HSE06 run on Sr₃GeO₅ [I4cm] finished: calculated energy gap = 4.5 eV
HSE06 run on Li₂HgSiSe₄ [I4̄2m] finished: calculated energy gap = 2.2 eV
r²SCAN+rVV10 run on TmAgTe2 [P-3m1] (remark: 4f levels left out) finished: calculated energy gap = 0.8 eV
HSE06 run on LiAsTeO₆ [P3̄1c] finished: calculated energy gap = 4.7 eV
HSE06 run on Ruddlesden–Popper Sr₃Sn₂O₇ [Cmc2₁] finished: calculated energy gap = 4.2 eV
DD-r²SCANH with spin-orbit coupling run on ZnAlON [Pmc2₁] finished: calculated energy gap = 4.4 eV
r2SCAN run on rock-salt YBi [Fm3̄m] finished: calculated energy gap = 0.0 eV [experimental value: band gap 0 eV (metallic, no gap)]
an optimally tuned hybrid with spin-orbit coupling run on Zn₂NCl [Pna2₁] finished: calculated energy gap = 4.1 eV [experimental value: band gap 3.21 eV]
DD-r²SCANH with spin-orbit coupling run on alpha-Na₂UO₄ finished: calculated energy gap = 4.8 eV
r²SCAN+rVV10 run on SrAl2S4 [R-3m] finished: calculated energy gap = 2.0 eV
HSE06 run on Bi₄MgO₉ [P2/c] finished: calculated energy gap = 2.4 eV
r2SCAN run on Zr₂MnFe₃ [R3̄m] finished: calculated energy gap = 0.0 eV
HSE06 run on AgAl₅S₈ [P4̄] finished: calculated energy gap = 2.9 eV
TASK run on ZnBe2Se3 [Imm2] finished: calculated energy gap = 3.8 eV
r2SCAN run on ullmannite-type PdSbS [P213] finished: calculated energy gap = 0.0 eV
r²SCAN+U run on FeSb2O4 [P42/mbc] finished: calculated energy gap = 1.6 eV